| formula | space group | method | result | experimental value |
|---|---|---|---|---|
| PdMoO4 | #15 | r2SCAN meta-GGA | bulk elastic modulus 61 GPa | - |
| PbGeO3 | #163 | r²SCAN+rVV10 | mean atomic volume 15 Å³/atom | PbGeO3 (R-3): volume = 17.08 Å³/atom (293 K, diffraction) |
| BaRuO4 | I41/a | r²SCAN+rVV10 | mean atomic volume 16 Å³/atom | - |
| BiAsBr5Cl | P-1 | r²SCAN+D4 | volumetric mass density 4.41 g/cc; formation energy ΔEcp relative to the most competing phases 29 meV/atom | - |